Calculated properties

Within DFT (PBEsol), coesite (SiO2) [C2/c] (-4.5% (001) biaxial strain) (remark: without LO-TO splitting) is found to have a highest-frequency Γ mode without LO–TO splitting of 1293 1/cm. As measured, unstrained SiO2 (P42/mnm) has a highest zone-centre phonon of 966.2 cm⁻¹ (Raman).